Computed values

- Dy₂CuGe₄O₁₂ in P1̄: r²SCAN V/N 13.2 Å³ per atom; vs observed: volume = 13.24 Å³/atom (diffraction)
- CaPdCu in Pnma: r²SCAN V/N 19.0 Å³ per atom
- Li3BiSiO5 in Pna21: r²SCAN V/N 11.6 Å³ per atom
- FeMn<sub>3</sub>La<sub>2</sub>Si<sub>4</sub> in #115: r²SCAN V/N 17.9 Å³ per atom
- Pb<sub>15</sub>CaTe<sub>16</sub> in #229: HSEsol V/N 33.3 Å³ per atom
- AlMg<sub>2</sub>CuSe<sub>4</sub> in #82: r²SCAN+rVV10 V/N 23.6 Å³ per atom
- RuMn<sub>2</sub>Si in #216: r²SCAN V/N 12.7 Å³ per atom
- Sc<sub>4</sub>CSe<sub>3</sub> in #65: r²SCAN V/N 18.5 Å³ per atom